crystal & space group & system & theory & remark & result & lab value \\
\hline
cubic La$_{3}$AuO & Pm$\bar{3}$m & - & r²SCAN+rVV10 & - & formation energy per atom -1.51 eV/atom & - \\
GdRh3B & Pm-3m & - & r2SCAN & - & mean atomic volume 14.7 A^3/atom & volume 14.64 Å³/atom (diffraction) \\
trigonal GaSiO$_{3}$ & P$\bar{3}$1m & - & r²SCAN+rVV10 & - & K$_{0}$ 162 GPa & - \\
orthorhombic Ru$_{2}$P & Pnma & - & r2SCAN & - & maximum on-site magnetic moment 0.69 μ_B; magnetization 0.28 T; abs((N_↑ − N_↓)/(N_↑ + N_↓)) at E$_{F}$ 35 %; ferromagnetic stabilization energy relative to the lowest competing magnetic order 5.9 meV per magnetic atom & - \\
monoclinic Ag$_{2}$CdSnSe$_{3}$S & Cm & Cd$_{\mathrm{Ag}}$ defect & a hydrogen-like model (on r²SCAN+rVV10's band mass) & a hydrogen-like estimate & depth of the defect donor level below the conduction band edge (DD-RSH-CAM functional) 0.01 eV; depth of the deepest CTL from the closest band edge (DD-RSH-CAM functional) 0.01 eV & - \\
Ho2O2Se & P-3m1 & - & r2SCAN & - & mean atomic volume 16.9 A^3/atom & volume 16.98 Å³/atom (diffraction) \\
CuHg2AlS4 & I-4 & interstitial Be & a hydrogen-like model (on r²SCAN's band mass) & a hydrogen-like estimate & donor level below the CBM 0.01 eV; deepest defect level measured from the nearest band edge 0.03 eV & - \\
TiV2Mo & Immm & (112) surface & r²SCAN+rVV10 & - & surface energy per unit area 2.66 J/m² & - \\
cubic MnFe$_{14}$Ga & Pm$\bar{3}$m & - & r2SCAN & - & crystal density 7.83 g/cc; energy above the convex hull of competing phases 28 meV atom⁻¹; atomization energy per atom 4.47 eV/atom; DOS at the Fermi level 0.50 per eV per atom & - \\
orthorhombic Cu$_{2}$ZnSiS$_{4}$ & Pmn2$_{1}$ & neutral V$_{\mathrm{Cu}}$ defect, Cu-rich chemical potentials & r2SCAN & - & ΔE$_{f}$ 0.52 eV & - \\
(001) tetragonal ordered CdSe$_{0.5}$S$_{0.5}$ surface & P$\bar{4}$m2 & - & r2SCAN & - & surface energy per unit area 0.54 J/m² & - \\
realgar (As4S4) & P21/c & start: r²SCAN & G0W0 from r²SCAN & - & lowest direct E$_{g}$^QP (G0W0 from r2SCAN) 3.09 eV; energy difference between the lowest direct and fundamental quasiparticle gaps (G₀W₀, r²SCAN starting point) 0.13 eV & - \\
LiCu6Au12 & R-3 & (21-31) surface & r2SCAN & - & vacuum work function 4.82 eV & - \\
monoclinic Bi$_{5}$Fe$_{2}$O$_{12}$ & C2/m & - & r2SCAN & - & formation energy per atom -1.27 eV/atom & - \\
tetragonal Mn$_{7}$ZnN$_{2}$ & P4/mmm & - & r2SCAN & 68% if the elements aren't told apart & fractional area of the dominant set of symmetry-equivalent faces on the Wulff polyhedron 43 % & - \\
trigonal Li$_{3}$LaSb$_{2}$ & P$\bar{3}$m1 & - & derived from HSE06, and from the study of doping limits (r²SCAN, against HSE06's band edges) & - & doping-limit window width 2.07 eV & - \\
KScO2 & R-3m & (10-17) surface & r²SCAN+rVV10 & - & surface energy per unit area 0.92 J/m² & - \\
Y2Nb2C3 & C2/m & (20-1) surface & r2SCAN & - & surface energy per unit area 1.96 J/m² & - \\
triclinic CdZn$_{15}$Nb$_{8}$N$_{24}$ & P1 & - & r²SCANh & - & net magnetic moment μ 0.00 μB/atom & - \\
SnTa2O6 & Pnma & - & r2SCAN & - & net magnetic moment μ 0.00 μB/atom & - \\
(001) orthorhombic Y$_{2}$Pt surface & Pnma & - & r2SCAN & on (001), next to Y & E$_{a}$(CH$_{4}$* dissociation, r2SCAN) 0.88 eV; energy barrier for dissociating gaseous CH$_{4}$ on the surface (r²SCAN) 0.709 eV; CH$_{4}$ dissociation TS energy (r2SCAN) 0.71 eV & - \\
tetragonal ordered In$_{0.5}$Al$_{0.5}$P & P$\bar{4}$m2 & Ag$_{\mathrm{In}}$ defect & the study of a defect (r²SCAN, along one configuration coordinate) & - & defect emission linewidth (FWHM) at T = 300 K 0.23 eV; Huang-Rhys factor of the defect 4.5 & - \\
tetragonal Ba$_{2}$Bi & I4/mmm & - & PBEsol & - & shear modulus 14 GPa; E 36 GPa & - \\
(100) cubic Sc$_{3}$Tl surface & Pm$\bar{3}$m & - & r2SCAN & on the Sc side of (100), next to Sc & E$_{a}$(NH$_{3}$* dissociation, r2SCAN) 0.79 eV; r2SCAN dissociative adsorption energy of NH$_{3}$ (adjacent fragments) -2.83 eV; NH$_{3}$ dissociation TS energy (r2SCAN) -0.153 eV & - \\
spinel CuRh2S4 & Fd-3m & (100) surface & RPBE & - & energy of oxygen adsorption with the revised Perdew–Burke–Ernzerhof (RPBE) functional 1.308 eV; ΔE$_{ads}$(OOH) at the RPBE level 4.11 eV; RPBE adsorption energy difference ΔE_O − ΔE_OOH -2.80 eV & - \\
HgMnAl4Se8 & P-4 & - & r2SCAN & - & mean atomic volume 25.6 A^3/atom & - \\
hexagonal YFe$_{2}$Al & P6$_{3}$/mmc & - & r2SCAN & - & mean specific surface energy of the Wulff polyhedron 1.63 J/m²; fractional area of the dominant set of symmetry-equivalent faces on the Wulff polyhedron 33 %; particle flatness (Wulff model) 1; particle elongation (Gibbs–Wulff construction) 1.051; particle sphericity from the Wulff construction 0.97; formation energy of a 5 nm nanoparticle 0.020 eV/atom & - \\
monoclinic Mo$_{5}$C$_{2}$ & C2/c & - & PBEsol & - & formation energy per atom -0.12 eV/atom & - \\
YAl3N4 & Cm & - & r²SCAN+rVV10 & - & crystal density 3.86 g/cc; energy above the convex hull of competing phases 282 meV atom⁻¹; atomization energy per atom 5.83 eV/atom & - \\
MgGaAlO4 & P4122 & - & HSE06 & - & computed bandgap 5.60 eV & - \\
TlGe3SbTe5 & R3m & - & derived from HSE06, and from the study of doping limits (r²SCAN, against HSE06's band edges) & - & doping-limit window width -0.01 eV & - \\
monoclinic VMo$_{2}$O$_{8}$ & C2/m & - & r²SCAN+rVV10 & the magnetic order is undecided & net magnetic moment μ 0.09 μB/atom & - \\